Simulation summary

crystal & symmetry & case & theory & remark & result & expt. \\
\hline
LuCuSi & P63mc & +3% biaxial strain in the (0001) plane, other dimensions held & WC & - & average DOS within approximately ±0.2 eV of the Fermi level 0.169 states/eV per atom; ΔE vs. the undeformed cell 26.52 meV per atom; average in-plane normal stress (+ tensile, − compressive) 7.819 GPa & - \\
AlGeS2 & R-3m & lattice parameters set to AlSnS2 values & HSE06 & doubtful: the average over energy may be far from the value at the Fermi level itself, and can even change the other way & average DOS within approximately ±0.2 eV of the Fermi level 0.210 states/eV per atom & - \\
MgLaAg2Ga2 & P-3m1 & - & HSE06 & - & average DOS within approximately ±0.2 eV of the Fermi level 0.469 states/eV per atom; shear modulus (VRH average) 33.03 GPa; E_VRH 85.49 GPa; elastic stiffness constant C11 128.0 GPa; elastic stiffness constant C12 54.20 GPa; elastic stiffness constant C13 43.27 GPa & - \\
In4N3Sb & Pm & - & v2-sregTM & - & average DOS within approximately ±0.2 eV of the Fermi level 0.146 states/eV per atom & - \\
Nb5Ga & P2/m & uniaxial [100] strain of +1.5% & optPBE-vdW & - & average DOS within approximately ±0.2 eV of the Fermi level 0.890 states/eV per atom & - \\
Y2Pt2Au & Immm & - & HSE06 & doubtful: the average over energy may be far from the value at the Fermi level itself, and can even change the other way & average DOS within approximately ±0.2 eV of the Fermi level 0.352 states/eV per atom & - \\
Cu5In & C2/m & -1.5% biaxial strain in the (001) plane & HSE06 & - & average DOS within approximately ±0.2 eV of the Fermi level 0.242 states/eV per atom; ΔE vs. the undeformed cell 4.026 meV per atom; average in-plane normal stress (+ tensile, − compressive) -3.318 GPa & - \\
ordered Ga0.5Al0.5P0.25Sb0.75 & R3m & - & LDA & - & average DOS within approximately ±0.2 eV of the Fermi level 0.048 states/eV per atom & - \\
hexagonal Mn3Sn & P63/mmc & - & rev-vdW-DF2 & - & average DOS within approximately ±0.2 eV of the Fermi level 0.860 states/eV per atom; spin polarization ratio near the Fermi energy -29.72 %; maximum local spin moment 3.142 μB & ordered moment 2.54 μB (single crystal, for Mn, single-crystal neutron diffraction at 300 K) \\
Sr2IrCoSi2 & P-4m2 & - & PBEsol+SOC & - & average DOS within approximately ±0.2 eV of the Fermi level 0.553 states/eV per atom & - \\
FeNi7 & Fm-3m & - & PBEsol+SOC & - & average DOS within approximately ±0.2 eV of the Fermi level 1.235 states/eV per atom; maximum local spin moment 2.800 μB; magnitude of the largest atomic orbital magnetic moment 0.056 μB & - \\
Mn3Ge & P6_3/mmc & - & PBEsol+SOC & - & average DOS within approximately ±0.2 eV of the Fermi level 1.273 states/eV per atom; maximum local spin moment 1.463 μB; magnitude of the largest atomic orbital magnetic moment 0.013 μB & ordered moment 2 μB (hexagonal, for Mn, neutron diffraction) \\
La2NiCu & Amm2 & - & HSE06 & - & average DOS within approximately ±0.2 eV of the Fermi level 0.765 states/eV per atom; average Fermi velocity 3.495 10⁵ m/s & - \\
Nb5VMo2 & C2 & uniaxial [100] strain of -3% & r2SCAN & - & average DOS within approximately ±0.2 eV of the Fermi level 0.927 states/eV per atom; ΔE vs. the undeformed cell 4.015 meV per atom; tension-positive uniaxial stress -3.839 GPa & - \\
NbC & Cmcm & lattice parameters set to NbB values & PBEsol & - & average DOS within approximately ±0.2 eV of the Fermi level 0.559 states/eV per atom; average Fermi velocity 5.720 10⁵ m/s & - \\
YAuCuSi2 & I-4m2 & - & HSE06 & - & average DOS within approximately ±0.2 eV of the Fermi level 0.166 states/eV per atom; shear modulus (VRH average) 72.43 GPa; E_VRH 181.7 GPa; elastic stiffness constant C11 205.2 GPa; elastic stiffness constant C12 64.68 GPa; elastic stiffness constant C13 86.97 GPa & - \\
LiY2Ag & P4/mmm & - & PBEsol & - & average DOS within approximately ±0.2 eV of the Fermi level 0.886 states/eV per atom; average Fermi velocity 3.299 10⁵ m/s; shear modulus (VRH average) 25.71 GPa; E_VRH 65.12 GPa; elastic stiffness constant C11 74.42 GPa; elastic stiffness constant C12 39.61 GPa & - \\
TiF & R-3m & - & LDA & - & average DOS within approximately ±0.2 eV of the Fermi level 0.338 states/eV per atom; average Fermi velocity 1.638 10⁵ m/s & - \\
Sc3NiCu2 & P4/mmm & lattice parameters set to Sc3NiZn2 values & HSE03 & - & average DOS within approximately ±0.2 eV of the Fermi level 0.677 states/eV per atom & - \\
SnGeSi & C2/m & - & BEEF-vdW & - & average DOS within approximately ±0.2 eV of the Fermi level 0.028 states/eV per atom & - \\
LaLuZrGa2 & I-4m2 & at p = 2 GPa & r2SCAN & - & average DOS within approximately ±0.2 eV of the Fermi level 0.963 states/eV per atom & - \\
La4GaPS2 & P2/m & - & HISS+SOC & - & average DOS within approximately ±0.2 eV of the Fermi level 0.211 states/eV per atom & - \\
Mg5TiAl2 & C222 & - & SOGGA & - & average DOS within approximately ±0.2 eV of the Fermi level 0.711 states/eV per atom; spin polarization ratio near the Fermi energy 15.07 %; maximum local spin moment 0.603 μB & - \\
VNi5 & Cmmm & - & PBEsol & - & average DOS within approximately ±0.2 eV of the Fermi level 1.094 states/eV per atom; shear modulus (VRH average) 106.7 GPa; E_VRH 278.4 GPa; ν_VRH 0.305; longitudinal wave speed cL in a polycrystal 6.508 km/s; speed of sound (shear waves, polycrystal) 3.448 km/s & - \\